First-principles data

GGA-PBEsol gives SbSeO (I4/mmm, #139) (on the lattice of SbSO) a computed band gap of 0.0 eV. As measured, NbCuO3 (C2/m) has an optical gap of 2.0 eV (at an unstated temperature). DD-r²SCANH predicts that NbCuO3 (C2/m, #12) has a computed band gap of 2.6 eV.